Calculated properties

| Compound | Space group | Method | Remark | Result | expt. |
|---|---|---|---|---|---|
| Ba₄FeO₅ | P4̄m2 | r2SCAN+U | - | volumetric mass density 5.94 g cm⁻³; ΔE vs. competing phases 29 meV/atom | - |
| Pd₆AuCd | P6̄m2 | DFT (r2SCAN) | - | magnetization M 0.12 μB/atom | - |
| beta-NaFeO2-type CdGeN₂ | - | DFT (r2SCAN) | - | ΔE_f -0.10 eV/atom | - |
| Cs₃ReO₅ | Cmcm | DFT (r2SCAN) | - | ΔE_f -1.98 eV/atom | - |
| half-Heusler LuPtSb | F4̄3m | DFT (r2SCAN) | - | ΔE_f -1.31 eV/atom | - |
| VTcOsGe | F-43m | DFT (r2SCAN) | - | ΔE_f -0.30 eV/atom | - |
| KMnF4 | P-1 | DFT-PBEsol | - | ΔE_f -2.56 eV/atom | - |
| zircon-type YCrO₄ | - | PBE+U | - | cell volume per atom 13.5 Å3/atom | volume 13.17 Å³/atom (diffraction) |
| K₄MgTe₃O₁₂ | R3̄m | DFT (r2SCAN) | - | cell volume per atom 14.4 Å3/atom | - |
| MnCrTe₂Cl | Pnma | r2SCAN+rVV10 | - | maximum local moment m_max 4.33 Bohr magnetons; J_s 0.00 T; ferromagnetic stabilization energy relative to the lowest competing magnetic order -3.1 meV per magnetic atom | - |
| Na₂PdP₂ | Pbca | r2SCAN+rVV10 | - | volumetric mass density 3.99 g cm⁻³; ΔE vs. competing phases 25 meV/atom; cohesive energy 3.32 eV/atom | - |
| scheelite-type SrMoO4 | I41/a | r2SCAN+rVV10 | - | G-modulus 37 GPa; Young's modulus E 96 GPa | shear modulus 36.37 GPa (298 K, Hill average from single-crystal elastic constants, ultrasonic pulse), Young's modulus 87 GPa |
| ZrRuSi | P6̄2m | DFT-PBE | - | cell volume per atom 16.0 Å3/atom | volume 15.78 Å³/atom (diffraction) |
| Cd2Cr2O5 | C2/m | r2SCAN+U | - | maximum local moment m_max 2.45 Bohr magnetons; J_s 0.00 T; ferromagnetic stabilization energy relative to the lowest competing magnetic order -6 meV per magnetic atom | - |
| ZrAs | P6₃/mmc | DFT-PBE | - | ΔE_f -1.10 eV/atom | - |
| Sr(N3)2 | Fd-3m | hybrid DFT (HSE06) | - | theoretical band gap 5.59 eV | - |
| NaFe₂PN₄ | Pmn2₁ | DFT (r2SCAN) | - | maximum local moment m_max 3.42 Bohr magnetons; J_s 0.00 T; ferromagnetic stabilization energy relative to the lowest competing magnetic order -431 meV per magnetic atom | - |
| BaNi₂(AsO₄)₂ | R3̄ | r2SCAN+U | - | magnetization M 0.00 μB/atom | - |
| EuO₃H₄Cl | Pmn2₁ | the learned potential PET-OMATPES, at its own relaxed structure and not DFT's | - | volume from machine-learning force field relaxation without DFT refinement 10.62 Å3/atom; formation energy from geometry optimization with a machine learning interatomic potential alone -1.672 eV/atom; MLIP E_hull (MLIP-relaxed structure) 15 meV/atom | - |
| GdPt₂Al | Pnma | DFT (r2SCAN) | the magnetic order is undecided | magnetization M 0.00 μB/atom | - |
| B₄CO₄ | Cmc2₁ | DFT (r2SCAN) | - | cell volume per atom 7.2 Å3/atom | - |
| Cs₂KFe₂S₄ | C2/m | DFT (r2SCAN) | - | magnetization M 0.00 μB/atom | - |
| UCo2Be2 | I4/mmm | DFT-PBE | - | ΔE_f -0.13 eV/atom | - |
| InOCl | Pmmn | vdW-DF3-opt2 | - | volumetric mass density 4.70 g cm⁻³; ΔE vs. competing phases -4 meV/atom | density 4.64 g/cm³ |